First-principles data

the palladium Σ = 11 (113) coincidence-site-lattice boundary containing nitrogen was studied in PBE, where its boundary energy σGB equals 0.132 J/m², its E_seg equals -0.433 eV per solute, its segregation energy E_seg of the most weakly bound solute atom equals -0.433 eV and its expansion normal to the grain boundary equals 0.301 Å.

Within r2SCAN, Tl2ZnF4 (space group I4/mmm, #139) is found to have a formation energy per atom of -2.22 eV/atom.

Within our DFT code (LDA), the 1:1:1 Br/Cl/NC-terminated Si(111) surface (ε = +3%) (remark: counted from the hydrogen-terminated face) is found to have an induced surface stress of 0.0250 N/m.

Within r2SCAN, the (001) surface of Ca2AuSi (space group Amm2) is found to have a surface energy of 0.61 J/m².

Within HSE06, GaZrSbO6 (space group P312, #149) is found to have a calculated smallest valence-to-conduction band separation at the same k-point of 5.33 eV.

Within PBEsol, Ga2In2PAs3 on −1%-strained Ga4AsSb3 (anion first) is found to have an absolute strain in the barrier layer of 2.05 %.

HgPtV2O8 (space group C2/m, #12) was studied in r2SCAN, where its magnetic moment equals 0.00 μB/atom.

10^16.75 cm⁻³ As-doped ZnTe from growth at 750 °C and anion share 0.55 was studied in VASP (PBEsol with hybrid band edges), where its decimal logarithm of the hole number density per cubic centimetre equals 16.81, its acceptor depth equals 0.0495 eV, its log₁₀ of the charge carried by compensating defects in e per cm³ equals 12.21 and its thermodynamic supersaturation equals -0.686 eV.

Li2MgCl4 (space group Cmmm) was studied in r2SCAN, where its atomic volume equals 19.5 Å³ per atom.

Within r²SCAN+rVV10, NaBa2Pt (space group P3m1, #156) is found to have a magnetic moment of 0.00 μB/atom.

NV (charge state −1, cap = Ge, back = C) in zinc-blende SiC with strain components (−2%, −2%, +1.6%) was studied in r²SCAN with broken-symmetry determinants, where its singlet–triplet gap (ES − ET) equals 0.13 eV.

Within r2SCAN, MgAu9 (space group P2/m, #10) is found to have a theoretical density of 17.01 g/cm³, an energy relative to competing phases of 45 meV per atom, a cohesive energy (E_coh) of 3.38 eV/atom and a density of states at the Fermi level of 0.29 per eV per atom.

Rb3MgH5 (space group P4/mmm, #123) was studied in r2SCAN, where its magnetic moment equals 0.00 μB/atom.

The (110) surface of TlCl (space group Pm-3m) was studied in band alignment in G0W0 (on r²SCAN's bands), where its E_vac − E_VBM at the G0W0 level equals 6.80 eV and its EA (G0W0) equals 3.16 eV.

Experimentally, BiOCl (P4/nmm) has a density of 7.72 g/cm³ (tetragonal, 298 K). Within optB86b-vdW, bismoclite (BiOCl) is found to have a theoretical density of 7.68 g/cm³ and an energy relative to competing phases of -123 meV per atom.

Within r²SCAN+rVV10, Ba2Pt2BCl2 (space group I4/mmm, #139) is found to have a theoretical density of 7.47 g/cm³, an energy relative to competing phases of 59 meV per atom, a cohesive energy (E_coh) of 5.32 eV/atom and a density of states at the Fermi level of 0.28 per eV per atom.

Within r²SCAN+rVV10, the (011) surface of Zn2NI (space group Pnma) is found to have an ionization potential (IP) of 6.10 eV.

Mg3O2(OH)2 (space group R-3m, #166) was studied in r2SCAN, where its atomic volume equals 8.5 Å³ per atom.

Within PBE, L12 Zr3Al(100) surface is found to have a surface energy of 1.68 J/m².

Measurements on ScPd (Pm-3m) find a volume of 17.69 Å³/atom (diffraction). Within PBE, ScPd (space group Pm-3m) is found to have an atomic volume of 18.2 Å³ per atom.

50% CuI-alloyed CuBr:Li (N_Li = 10^16.35 cm⁻³, T_growth = 225 °C, anion share = 0.95) was studied in HSE (33% exact exchange) with PBEsol spin-orbit shift, where its acceptor depth equals 0.194 eV.

Within r2SCAN, SbB3O6 (space group C2, #5) is found to have a magnetic moment of 0.00 μB/atom.

Ag4TiTe4 (space group P-43m, #215) was studied in r²SCAN+rVV10, where its theoretical density equals 6.37 g/cm³ and its cohesive energy (E_coh) equals 3.34 eV/atom.

LiGaSnO4 (space group P4122, #91) was studied in r²SCAN+rVV10, where its mh* along the heaviest direction equals 5.01 mₑ, its vertical energy spacing from the valence band edge to the next band below equals 0.18 eV, its minimum energy separation to the next conduction band for states near the CBM equals 2.23 eV, its minimum splitting between the top two valence bands near the VBM equals 0.00 eV, its splitting between the spin-up and spin-down conduction band minima equals 0.00 eV and its energy separation between the VBM and the opposite-spin valence band edge equals 0.00 eV.